{"formula": "ZrRu3C", "sg": "Pm-3m", "case": "6 GPa", "xc": "PET-OMat-S (machine-learned potential)", "remark": "without LO-TO splitting", "highest zone-center phonon [cm⁻¹]": 542}
{"formula": "hexagonal Ge2Sb2Te5", "sg": "P-3m1", "case": "-2.4% biaxial strain in the (0001) plane", "observed": "unstrained Ge2Sb2Te5 (alloy, P-3m1): highest zone-centre phonon = 173.4 cm⁻¹ (Raman scattering at 633 nm)", "xc": "rVV10", "remark": "without LO-TO splitting", "highest zone-center phonon [cm⁻¹]": 166}